| Crystal | Space group | Theory | Remark | Result | experimental value |
|---|---|---|---|---|---|
| LiSr3RuO6 | R-3c | DFT (r2SCAN) | - | max. phonon frequency 679 1/cm; arithmetic mean of the phonon frequencies 296 1/cm; equivalent Debye temperature for the first phonon frequency moment 569 K; largest phonon DOS gap 63 1/cm; zero-point energy (ZPE) 55.1 meV atom⁻¹; specific heat at constant volume at 298 K 0.484 kJ/(kg K) | - |
| Ge2SeS | R3m | r2SCAN+rVV10 | - | max. phonon frequency 355 1/cm; ωLO,max at Γ 355 1/cm; arithmetic mean of the phonon frequencies 157 1/cm; equivalent Debye temperature for the first phonon frequency moment 302 K; largest phonon DOS gap 58 1/cm; zero-point energy (ZPE) 29.2 meV atom⁻¹ | - |
| InPO4 | I4_1/amd | DFT (r2SCAN) | - | max. phonon frequency 1182 1/cm; ωLO,max at Γ 1182 1/cm; arithmetic mean of the phonon frequencies 474 1/cm; equivalent Debye temperature for the first phonon frequency moment 910 K; largest phonon DOS gap 287 1/cm; zero-point energy (ZPE) 88.2 meV atom⁻¹ | - |
| CrTl2O4 | C2/m | DFT (r2SCAN) | - | max. phonon frequency 942 1/cm; ωLO,max at Γ 942 1/cm; arithmetic mean of the phonon frequencies 299 1/cm; equivalent Debye temperature for the first phonon frequency moment 573 K; largest phonon DOS gap 456 1/cm; zero-point energy (ZPE) 55.5 meV atom⁻¹ | - |
| Co(CH4N2S)2(SCN)2 | P-1 | r2SCAN+rVV10 | - | max. phonon frequency 3557 1/cm; ωLO,max at Γ 3557 1/cm; arithmetic mean of the phonon frequencies 945 1/cm; equivalent Debye temperature for the first phonon frequency moment 1813 K; largest phonon DOS gap 1245 1/cm; zero-point energy (ZPE) 175.8 meV atom⁻¹ | - |
| CuSr2O3 | Immm | DFT (r2SCAN) | - | max. phonon frequency 562 1/cm; ωLO,max at Γ 560 1/cm; arithmetic mean of the phonon frequencies 264 1/cm; equivalent Debye temperature for the first phonon frequency moment 506 K; largest phonon DOS gap 0 1/cm; zero-point energy (ZPE) 49.1 meV atom⁻¹ | Debye temperature 448 K (orthorhombic chain cuprate, calorimetric, specific heat) |
| V2BaF12 | C2 | r2SCAN+rVV10 | - | max. phonon frequency 807 1/cm; ωLO,max at Γ 807 1/cm; arithmetic mean of the phonon frequencies 312 1/cm; equivalent Debye temperature for the first phonon frequency moment 598 K; largest phonon DOS gap 106 1/cm; zero-point energy (ZPE) 58.0 meV atom⁻¹ | - |
| AlScCO | R-3m | DFT (r2SCAN) | - | max. phonon frequency 786 1/cm; ωLO,max at Γ 785 1/cm; arithmetic mean of the phonon frequencies 420 1/cm; equivalent Debye temperature for the first phonon frequency moment 806 K; largest phonon DOS gap 0 1/cm; zero-point energy (ZPE) 78.1 meV atom⁻¹ | - |
| Y3SbO7 | Cmcm | DFT (r2SCAN) | - | max. phonon frequency 798 1/cm; arithmetic mean of the phonon frequencies 345 1/cm; equivalent Debye temperature for the first phonon frequency moment 663 K; largest phonon DOS gap 11 1/cm; zero-point energy (ZPE) 64.2 meV atom⁻¹; specific heat at constant volume at 298 K 0.426 kJ/(kg K) | - |
| AlGeSe | R-3m | r2SCAN+rVV10 | - | max. phonon frequency 417 1/cm; arithmetic mean of the phonon frequencies 209 1/cm; equivalent Debye temperature for the first phonon frequency moment 402 K; largest phonon DOS gap 58 1/cm; zero-point energy (ZPE) 39.0 meV atom⁻¹; specific heat at constant volume at 298 K 0.378 kJ/(kg K) | - |
| SnMgBaSb2 | Cmc2_1 | r2SCAN+rVV10 | - | max. phonon frequency 253 1/cm; arithmetic mean of the phonon frequencies 110 1/cm; equivalent Debye temperature for the first phonon frequency moment 212 K; largest phonon DOS gap 74 1/cm; zero-point energy (ZPE) 20.5 meV atom⁻¹; specific heat at constant volume at 298 K 0.231 kJ/(kg K) | - |
| SnP3O9 | P-6c2 | DFT (r2SCAN) | has imaginary modes; may be too low, without LO-TO splitting | max. phonon frequency 1190 1/cm | - |
| TiIn3Sc3S8 | R-3m | DFT (r2SCAN) | has imaginary modes; may be too low, without LO-TO splitting | max. phonon frequency 371 1/cm | - |
| Na3Fe(PO4)2 | C2/c | r2SCAN+U | - | max. phonon frequency 1176 1/cm; arithmetic mean of the phonon frequencies 432 1/cm; equivalent Debye temperature for the first phonon frequency moment 828 K; largest phonon DOS gap 314 1/cm; zero-point energy (ZPE) 80.3 meV atom⁻¹; specific heat at constant volume at 298 K 0.782 kJ/(kg K) | - |
| RuAgO3 | R-3c | DFT (r2SCAN) | - | max. phonon frequency 631 1/cm | - |
| In4Se3 | Pnnm | r2SCAN+rVV10 | - | max. phonon frequency 223 1/cm; ωLO,max at Γ 223 1/cm; arithmetic mean of the phonon frequencies 109 1/cm; equivalent Debye temperature for the first phonon frequency moment 209 K; largest phonon DOS gap 13 1/cm; zero-point energy (ZPE) 20.3 meV atom⁻¹ | Debye temperature 198 K (from elastic constants, ultrasonic pulse-echo) |